Crystal; Symmetry; Case; Theory; Remark; Result; observed
LiAlSe₂O₈; C2/m; -; DFT-PBEsol; -; K0 40 GPa; -
GeBi₂Te₄; R3m; -; r²SCAN+rVV10; -; lowest zone-centre optic mode frequency (negative when imaginary) 32.47 cm⁻¹; -
HfPt; Pmma; -; DFT-HSE06; -; lowest zone-centre optic mode frequency (negative when imaginary) 28.10 cm⁻¹; -
Cu₂CdGeSTe₃; Cm; -; DFT-HSE06; -; "theoretical direct gap Eg,dir 0.838 eV; hole conductivity effective mass (directional harmonic mean) 0.226 mₑ"; -
MgSm₃Y₂; P4/mmm; -; DFT-PBEsol; -; theoretical energy band gap 0.00 eV; -
CuAu-ordered CuInSe₂; -; -; DFT (LDA); doubtful: it includes the strain energy of another functional's geometry; ΔE (vs. I-42d phase) 3.78 meV per atom; -
ScPtRh2; P4/mmm; at 10 GPa; PBEsol+DMFT; -; "largest screened d-shell local moment in the paramagnetic phase 0.079 μ_B; maximum instantaneous local moment of a d shell 1.225 μ_B; ratio of the quasiparticle effective mass to the band mass 1.096"; -
Cs₂SiAs₂; Ibam; -; PET-OMAD-S+D3(BJ) (machine-learned potential); -; E_form -0.51 eV per atom; -
Cu₄HfTe₄; I-42m; -; BEEF-vdW; -; me* 0.53 mₑ; -
CaO; -; under biaxial strain of -1.6% in the (111) plane; DFT (LDA); -; static εr 14.0; unstrained CaO (NaCl type, Fm-3m): static permittivity 12
La₂RuP; Amm2; -; DFT-HSE06; -; volume 23.9 Å^3/atom; -
CuSiO₃; Pmma; ε_[010] = -1.5%, uniaxial; rVV10; not the ground state; magnetic moment 0.20 μ_B/atom; -
MgRh₂NiC; P4/mmm; -; DFT-r2SCAN; -; lowest zone-centre optic mode frequency (negative when imaginary) 90.62 cm⁻¹; -
RhNi₃; I4/mmm; at the lattice parameters of CoNi₃; PBEsol+SOC; -; magnetic moment 0.56 μ_B/atom; -
Ga2O3; Pbcn; +0.5% biaxial strain in the (010) plane; DFT-HSE06; -; theoretical energy band gap 4.25 eV; unstrained Ga2O3 (β, C2/m): band gap 4.6 eV
AgAl₃As₂Te₂; P-4m2; under biaxial strain of +1.6% in the (100) plane; DFT-r2SCAN; -; "c-axis length 12.61 Å; density 4.535 g/cm^3; mean nearest-neighbour (NN) spacing 2.569 Å; shortest Ag–neighbor distance in the first coordination shell 2.802 Å; largest Ag–ligand distance in the first coordination shell 2.812 Å; perpendicular strain ε⊥ along the (100) normal -0.999 %"; -
BaCuSn; P4/nmm; on the lattice of CaCuSn; r²SCAN+SOC; doubtful; electronic density of states near the Fermi level (within about 0.2 eV) 0.469 states/eV per atom; -
LiScSn₂O₆; R3; ε_[0001] = +2.4%, uniaxial; PET-OMat-S (machine-learned potential); -; lowest zone-centre optic mode frequency (negative when imaginary) 136.8 cm⁻¹; -
Ga₃NPSb; P3m1; shear strain of +1.5% between the [0001] and [11-20] directions; DFT-PBEsol; -; "electronic density of states near the Fermi level (within about 0.2 eV) 0.179 states/eV per atom; strain energy 0.400 meV per atom; tangential stress 0.440 GPa"; -
PtNi₅; P-6m2; under biaxial strain of -0.75% in the (0001) plane; PBEsol+SOC; -; magnetic moment 0.59 μ_B/atom; -
Nb₄CN; I-4m2; -; PET-OMAD-S (machine-learned potential); -; "single-crystal elastic constant C44 67.61 GPa; VRH Poisson's ratio 0.341; longitudinal sound velocity vl (polycrystalline) 6.000 km s⁻¹; transverse acoustic velocity vT in polycrystalline form 2.949 km s⁻¹; θD from elastic constants 411.7 K"; -
Au₃In; Pmmn; under 9 GPa pressure; r²SCAN+SOC; -; volume 17.2 Å^3/atom; Au3In (Pmmn) at ambient pressure: volume 17.98 Å³/atom (diffraction)
GaBiSe₄; Cmmm; -; DFT-PBEsol; -; lowest zone-centre optic mode frequency (negative when imaginary) -73.54 cm⁻¹; -
Hf₃STe₄Se; P1; -; r²SCAN+D3(BJ); -; average distance from Te to its 3 nearest neighbors 2.886 Å; -
Sc₂InN₃; I4/mmm; -; HLE17; -; theoretical direct gap Eg,dir 0.974 eV; -
Ca₄Pt; P2/m; -; GAM; -; volume 36.9 Å^3/atom; -
anti-B-sesquioxide-type Mg₃N₂; -; -; DFT-r2SCAN; -; "density 2.914 g/cm^3; mean nearest-neighbour (NN) spacing 2.086 Å; cell parameter a 13.24 Å; b lattice parameter 3.284 Å; c-axis length 8.076 Å; β (conventional cell) 100.7 deg"; Mg3N2 (cubic, Ia-3): density 2.71 g/cm³ (298 K)
SAt; P-1; -; PET-MAD-S 1.6+D3(BJ) (machine-learned potential); without LO-TO splitting; maximum zone-center phonon frequency (no LO-TO splitting) 447 cm⁻¹; -
Li2Ca2BrCl5; P1; -; DFT-r2SCAN; doubtful; hole conductivity effective mass (directional harmonic mean) 2.028 mₑ; -
TaWV₂Ge₂; P4mm; -; DFT-PBEsol; -; "electronic density of states near the Fermi level (within about 0.4 eV) 0.674 states/eV per atom; maximum zone-centre vibrational frequency of the computational cell 330.2 cm⁻¹"; -
GeSi4C5; I-4m2; -; DFT-PBEsol; -; "shear modulus (VRH average) 178.9 GPa; modulus of elasticity (Hill average) 419.8 GPa; single-crystal elastic constant C11 488.1 GPa; single-crystal elastic constant C12 22.78 GPa; single-crystal elastic constant C13 133.3 GPa"; -
PbSi₃C₃Sn; Pm; under biaxial strain of -2% in the (001) plane; DFT-r2SCAN; -; volume 15.6 Å^3/atom; -